Simulation summary

formula; space group; system; theory; E_vac − E_VBM [eV]; measured
CuLiClBr; P3m1; (112̄0) surface, film thickness 7.8 Å; DFT-HSE06; 6.51; -
tungsten disulfide; P6₃/mmc; free-standing 2D crystal, 1 ML; DFT-r2SCAN; 5.90; WS2 (R3m): ionisation energy = 5.74 eV (film, 1 layer)
Hg₄CdS₅; Imm2; (100) surface, film thickness 4.2 Å; DFT (LDA); 5.82; -
GaIn₂As₃; Imm2; (100) surface, film thickness 6.4 Å; DFT-PBE; 4.93; -
MgZnO2; -; (001) film, about 9 Å thick ({100} on the underlying cubic axes), with Ca for the outermost Zn; vdW-DF2; 2.29; -
In₂AsSb; P3m1; (112̄0) surface, film thickness 9.1 Å; DFT-PBE; 4.89; -
Si₅C; I4̄m2; (100) surface, H-passivated thin film, t = 7.1 Å; DFT-PBE; 4.09; -
hexagonal antiperovskite Ba₃NBi; -; (101̄0) surface, film thickness 20.2 Å; AM05; 2.30; -
silica; C222₁; (110) surface, film thickness 4.3 Å; DFT (LDA); 8.66; SiO2 (amorphous): ionisation energy = 9.4 eV
LiBeAs; P4/nmm; (100) surface, 11.3 Å film; HSE06@PBE; 4.52; -
aluminum oxyfluoride; Pmmn; free-standing 2D crystal, 2 monolayers; r²SCAN+D4; 8.39; -
tetragonal lanthanum vanadate; -; (110) surface, film thickness 7.9 Å; DFT-PBEsol; 7.17; -
ferroelectric LiNbO3; R3c; (11-20) surface, 5.1 Å film; DFT-PBEsol; 6.37; -
Al₄GeO₈; C2/m; (001) surface, film thickness 15.1 Å; HSE06@PBE; 7.89; -
wurtzite cadmium telluride; -; (112̄0) surface, film thickness 14.0 Å; HSE06@PBE; 5.78; CdTe (F-43m): ionisation energy = 5.8 eV
Al₃P₂As; P3m1; (112̄0) surface, film thickness 5.9 Å; DFT-HSE06; 5.97; -
PbSb₂Te₄; R3̄m; free-standing 2D crystal, 1 ML; DFT (LDA); 5.26; -
AlGa₂Li₃O₆; C2/m; (100) surface, film thickness 4.3 Å; DFT (LDA); 5.20; -
ferroelectric LiTaO3; R3c; (11-20) surface, 5.2 Å film; vdW-DF; 6.38; -
θ-alumina; -; (110) surface, film thickness 8.6 Å; PBE+D3(BJ); 6.36; -
Ca₂F₃Cl; R3m; (112̄0) surface, film thickness 7.8 Å; WC; 6.29; -
ZnCd₂S₂Se; Imm2; (010) surface, film thickness 8.3 Å; DFT-PBE; 5.75; -
Pb₃STe₂; P3̄m1; (101̄0) surface, film thickness 3.9 Å; HSE03; 4.39; -
t-zirconia; -; (100) surface, film thickness 7.2 Å; DFT (LDA); 6.18; -